Q: What does r²SCAN give for BaTlPb2 in P4/mmm?
A: The calculated bandgap energy is 0.00 eV.

Task: estimate the HSE result for Li11BiO8 in P-3m1.
Answer: calculated bandgap energy 3.00 eV

Task: estimate the r²SCAN+U result for F₂H₂Mg₄Ni₃O₇ in No. 156.
Answer: calculated bandgap energy 0.00 eV

Q: What does HSE give for AuCs₂FS in No. 63?
A: The calculated bandgap energy is 2.60 eV.

Q: What does HSE give for ordered K₁.₅Na₀.₅O in No. 72?
A: The calculated bandgap energy is 3.14 eV.

Task: estimate the r²SCAN result for Ti5Si3 in I4/mcm.
Answer: calculated bandgap energy 0.00 eV
In the lab, Ti5Si3 (P63/mcm) shows a band gap of 0 eV (metallic, no gap).

Q: What does r²SCAN give for Co₃GeSn₂ in No. 191?
A: The calculated bandgap energy is 0.00 eV.

Q: What does r²SCAN give for Fe₃GeSc₂ in No. 194?
A: The calculated bandgap energy is 0.00 eV.

Q: What does HSE give for K₂PdPt₂Se₄ in No. 69?
A: The calculated bandgap energy is 1.33 eV.

Q: What does HSE give for As₃IrRuS in No. 2?
A: The calculated bandgap energy is 0.85 eV.

Q: What does GGA-PBE give for LaLiSb₂ in No. 129?
A: The calculated bandgap energy is 0.00 eV.

Task: estimate the r²SCAN+U result for BaMn5O6 in P31m.
Answer: calculated bandgap energy 1.30 eV

Task: estimate the r²SCAN result for Cs₂F₆Np in No. 164.
Answer: calculated bandgap energy 1.99 eV

Q: What does r²SCAN+rVV10 give for Tl3CdF5 in P4/nmm?
A: The calculated bandgap energy is 2.98 eV.

Task: estimate the GGA-PBE result for CuTa3S6 in Cmc21 (no spin).
Answer: calculated bandgap energy 0.00 eV

Q: What does r²SCAN give for BiY in No. 221?
A: The calculated bandgap energy is 0.00 eV.
In the lab, BiY (Fm-3m) shows a band gap of 0 eV (metallic, no gap).

Q: What does HSE give for Ga₂Ge₂Se in No. 141?
A: The calculated bandgap energy is 0.00 eV.

Q: What does HSE give for Rb2LuInBr6 in P1?
A: The calculated bandgap energy is 3.87 eV.

Q: What does HSE give for PbCdF4 in P4/mmm?
A: The calculated bandgap energy is 4.57 eV.

Task: estimate the HSE06+D3 result for BBr₃FrH in No. 62.
Answer: calculated bandgap energy 5.90 eV

Q: What does HSE give for Cd₂O₆SnZr in No. 146?
A: The calculated bandgap energy is 3.70 eV.

Q: What does r²SCAN give for CrO₃Yb in No. 62?
A: The calculated bandgap energy is 0.23 eV.

Q: What does HSE give for N₂NaRe in No. 166?
A: The calculated bandgap energy is 0.00 eV.

Q: What does r²SCAN+rVV10 give for KO₄S in No. 2?
A: The calculated bandgap energy is 4.56 eV.